Simulation summary

With PET-OMat-S (machine-learned potential), we obtain for Fe2Co2Ni3 in I4mm, tetragonal a G_Hill of 76.57 GPa, an E_Hill of 197.6 GPa, an elastic constant C11 of 298.6 GPa, an elastic constant C12 of 44.72 GPa, an elastic constant C13 of 124.5 GPa and an elastic constant C33 of 230.4 GPa. Calculations on Sn2Zn3O5 in Imm2 with SevenNet-l3i5 (machine-learned potential) yield a G_Hill of 9.11 GPa, an E_Hill of 26.23 GPa, a Poisson's ratio (Voigt–Reuss–Hill average) of 0.440, a longitudinal wave speed cL in a polycrystal of 3.863 km/s, a polycrystalline transverse sound velocity of 1.267 km/s and a θD from elastic constants of 174.0 K. With MACE-MPA-0 (machine-learned potential), we obtain for ZrTa2Ge2Si4 in C2 a G_Hill of 116.4 GPa, an E_Hill of 289.9 GPa, a Poisson's ratio (Voigt–Reuss–Hill average) of 0.245, a longitudinal wave speed cL in a polycrystal of 6.388 km/s, a polycrystalline transverse sound velocity of 3.713 km/s and a θD from elastic constants of 491.6 K. Calculations on In3GaSb4 in Pm, monoclinic with MACE-MPA-0+D3(BJ) (machine-learned potential) yield a G_Hill of 19.83 GPa and an E_Hill of 52.12 GPa. With MACE-MPA-0+D3(BJ) (machine-learned potential), we obtain for Ga8Te3Se3S2 in P3m1, trigonal a G_Hill of 18.93 GPa, an E_Hill of 47.64 GPa, an elastic constant C11 of 72.43 GPa, an elastic constant C12 of 22.39 GPa, an elastic constant C13 of 15.95 GPa and an elastic constant C33 of 49.06 GPa. With MACE-MPA-0 (machine-learned potential), we obtain for Cd2Bi2O7 in Fd-3m, cubic a G_Hill of 52.65 GPa, an E_Hill of 134.9 GPa, an elastic constant C11 of 179.3 GPa, an elastic constant C12 of 64.46 GPa, an elastic constant C44 of 49.68 GPa and a Poisson's ratio (Voigt–Reuss–Hill average) of 0.281. Calculations on MgPbAl4O8 in F-43m, cubic with MACE-MPA-0 (machine-learned potential) yield a G_Hill of 48.66 GPa, an E_Hill of 132.5 GPa, an elastic constant C11 of 213.9 GPa, an elastic constant C12 of 132.3 GPa, an elastic constant C44 of 54.74 GPa and a Poisson's ratio (Voigt–Reuss–Hill average) of 0.361. Calculations on GeSi8C3 in Cm, monoclinic with PET-MAD-S 1.6 (machine-learned potential) yield a G_Hill of 56.78 GPa, an E_Hill of 141.9 GPa, a Poisson's ratio (Voigt–Reuss–Hill average) of 0.249, a longitudinal wave speed cL in a polycrystal of 7.666 km/s, a polycrystalline transverse sound velocity of 4.430 km/s and a θD from elastic constants of 581.7 K. With PET-OMat-S (machine-learned potential), we obtain for AgCuAl2 in R3m, rhombohedral a G_Hill of 44.65 GPa, an E_Hill of 116.8 GPa, an elastic constant C11 of 148.1 GPa, an elastic constant C12 of 78.90 GPa, an elastic constant C13 of 65.35 GPa and an elastic constant C33 of 202.1 GPa. Calculations on 2H-SiGe with DFT (PBE) yield a G_Hill of 55.76 GPa, an E_Hill of 133.6 GPa, an energy difference ΔE with respect to the Pm phase of 4.82 meV per atom, a Poisson's ratio (Voigt–Reuss–Hill average) of 0.198 and a theoretical Vickers hardness (Hv, empirical model) of 8.420 GPa. Calculations on HfZr2N3 in P2/m, monoclinic with MACE-MPA-0 (machine-learned potential) yield a G_Hill of 127.6 GPa, an E_Hill of 328.7 GPa, a max. Γ phonon freq. (computed cell) of 479.3 cm^-1, a total-energy difference E − E(ordered P21/m) of 6.055 meV per atom, a Poisson's ratio (Voigt–Reuss–Hill average) of 0.288 and a longitudinal wave speed cL in a polycrystal of 6.804 km/s. With PET-MAD-S 1.6 (machine-learned potential), we obtain for Hf3ZrN4 in Cmmm, orthorhombic a G_Hill of 130.2 GPa, an E_Hill of 327.1 GPa, a Poisson's ratio (Voigt–Reuss–Hill average) of 0.256, a longitudinal wave speed cL in a polycrystal of 5.740 km/s, a polycrystalline transverse sound velocity of 3.287 km/s and a θD from elastic constants of 478.1 K. With PET-OMat-S (machine-learned potential), we obtain for ScInYN3 in C2/m a G_Hill of 100.4 GPa and an E_Hill of 248.9 GPa. Calculations on HfZr4N5 in I4/m with PET-OMat-S (machine-learned potential) yield a G_Hill of 130.2 GPa, an E_Hill of 330.9 GPa, an elastic constant C11 of 458.6 GPa, an elastic constant C12 of 145.6 GPa, an elastic constant C13 of 115.4 GPa and an elastic constant C33 of 492.0 GPa. Calculations on AsPO5 in Cc with MACE-MPA-0 (machine-learned potential) yield a G_Hill of 16.83 GPa and an E_Hill of 42.84 GPa. Calculations on ZnHgSeTe in P3m1, trigonal with PET-OMat-S (machine-learned potential) yield a G_Hill of 15.65 GPa, an E_Hill of 41.62 GPa, an elastic constant C11 of 59.47 GPa, an elastic constant C12 of 31.95 GPa, an elastic constant C13 of 26.51 GPa and an elastic constant C33 of 78.79 GPa. With SevenNet-l3i5 (machine-learned potential), we obtain for MgZnO2 in P3m1, trigonal a G_Hill of 42.77 GPa, an E_Hill of 114.7 GPa, an elastic constant C11 of 185.6 GPa, an elastic constant C12 of 101.1 GPa, an elastic constant C13 of 86.76 GPa and an elastic constant C33 of 164.6 GPa. With PET-OMat-S (machine-learned potential), we obtain for Ga5Al5C6N2 in P3m1 a G_Hill of 97.50 GPa, an E_Hill of 238.9 GPa, an elastic constant C11 of 299.2 GPa, an elastic constant C12 of 102.3 GPa, an elastic constant C13 of 62.27 GPa and an elastic constant C33 of 261.4 GPa. Calculations on S in P3_221, trigonal with revPBE+D3(BJ) (remark: doubtful: it relaxed to a cell whose proportions differ from the given one's by over 8%) yield a G_Hill of 13.92 GPa, an E_Hill of 34.70 GPa, an elastic constant C11 of 23.92 GPa, an elastic constant C12 of 6.73 GPa and an elastic constant C13 of 19.83 GPa. Experiment gives S (Fddd) a Young's modulus of 19.5 GPa. Experiment gives S (orthorhombic, Fddd) a shear modulus of 5.3 GPa (single crystal, 298 K, isotropic aggregate value). Calculations on Ru3PtPdNi in Pmm2, orthorhombic with PET-OMat-S (machine-learned potential) yield a G_Hill of 120.2 GPa, an E_Hill of 309.9 GPa, a Poisson's ratio (Voigt–Reuss–Hill average) of 0.288, a longitudinal wave speed cL in a polycrystal of 5.526 km/s, a polycrystalline transverse sound velocity of 3.014 km/s and a θD from elastic constants of 416.6 K. Calculations on CdScAlTe4 in I-4, tetragonal with SevenNet-l3i5 (machine-learned potential) yield a G_Hill of 10.71 GPa, an E_Hill of 27.66 GPa, an elastic constant C11 of 31.88 GPa, an elastic constant C12 of 17.48 GPa, an elastic constant C13 of 17.25 GPa and an elastic constant C33 of 31.15 GPa. With MACE-MPA-0 (machine-learned potential), we obtain for CdMnTi2O6 in R3, rhombohedral a G_Hill of 56.19 GPa, an E_Hill of 151.3 GPa, an elastic constant C11 of 283.6 GPa, an elastic constant C12 of 145.0 GPa, an elastic constant C13 of 103.2 GPa and an elastic constant C33 of 230.4 GPa. With SevenNet-0 (machine-learned potential), we obtain for CoPt2NiAl4 in Pm, monoclinic a G_Hill of 28.90 GPa and an E_Hill of 80.30 GPa. Calculations on HfWO4 in Pc with PET-OMat-S (machine-learned potential) yield a G_Hill of 84.73 GPa, an E_Hill of 219.5 GPa, a Poisson's ratio (Voigt–Reuss–Hill average) of 0.295, a longitudinal wave speed cL in a polycrystal of 5.424 km/s, a polycrystalline transverse sound velocity of 2.922 km/s and a θD from elastic constants of 425.5 K. Calculations on Cd4SeTe3 in Pmm2 with PET-OMAD-S+D3(BJ) (machine-learned potential) yield a G_Hill of 12.80 GPa, an E_Hill of 35.26 GPa, a Poisson's ratio (Voigt–Reuss–Hill average) of 0.377, a longitudinal wave speed cL in a polycrystal of 3.280 km/s, a polycrystalline transverse sound velocity of 1.459 km/s and a θD from elastic constants of 155.3 K. With GFN1-xTB (tight binding), we obtain for SiSn in P-6m2, hexagonal a G_Hill of 23.92 GPa, an E_Hill of 64.33 GPa, an elastic constant C11 of 105.8 GPa, an elastic constant C12 of 55.77 GPa, an elastic constant C13 of 47.75 GPa and an elastic constant C33 of 108.0 GPa. With PET-MAD-S 1.6 (machine-learned potential), we obtain for PdPtSbPb in P3m1, trigonal a G_Hill of 28.43 GPa, an E_Hill of 77.81 GPa, an elastic constant C11 of 126.5 GPa, an elastic constant C12 of 87.78 GPa, an elastic constant C13 of 72.90 GPa and an elastic constant C33 of 169.9 GPa. With DFT-LDA, we obtain for Ca2SSe in P-6m2, hexagonal a G_Hill of 11.28 GPa and an E_Hill of 31.44 GPa. With PET-OMat-S (machine-learned potential), we obtain for Zr3Mo4CrN8 in P3m1, trigonal a G_Hill of 142.4 GPa, an E_Hill of 362.0 GPa, an elastic constant C11 of 383.4 GPa, an elastic constant C12 of 135.5 GPa, an elastic constant C13 of 215.4 GPa and an elastic constant C33 of 550.6 GPa. With MACE-MPA-0 (machine-learned potential), we obtain for CaSnO2S in P4/mmm (on the lattice of CaTiO2S) a G_Hill of 73.07 GPa, an E_Hill of 195.2 GPa, an elastic constant C11 of 448.4 GPa, an elastic constant C12 of 185.7 GPa, an elastic constant C13 of 87.34 GPa and an elastic constant C33 of 263.9 GPa. With DFT (r2SCAN), we obtain for alpha-cristobalite SiO2 in P41212 a G_Hill of 42.48 GPa, an E_Hill of 64.86 GPa, an elastic constant C11 of 57.64 GPa, an elastic constant C12 of 4.62 GPa, an elastic constant C13 of -9.00 GPa and an elastic constant C33 of 46.72 GPa. When it is measured, the shear modulus is 39.1 GPa (Hill average of Brillouin-scattering elastic constants), the Young's modulus is 65.2 GPa (Hill average of Brillouin-scattering elastic constants), the C11 is 59.4 GPa (single crystal, Brillouin scattering), the C12 is 3.8 GPa (Brillouin scattering), the C13 is -4.4 GPa (Brillouin scattering) and the C33 is 42.4 GPa (single crystal, Brillouin scattering). Calculations on Hf4C3N in Pm-3m, cubic with PET-OMAD-S (machine-learned potential) yield a G_Hill of 172.1 GPa, an E_Hill of 416.8 GPa, an elastic constant C11 of 540.4 GPa, an elastic constant C12 of 90.41 GPa, an elastic constant C44 of 143.7 GPa and a Poisson's ratio (Voigt–Reuss–Hill average) of 0.211.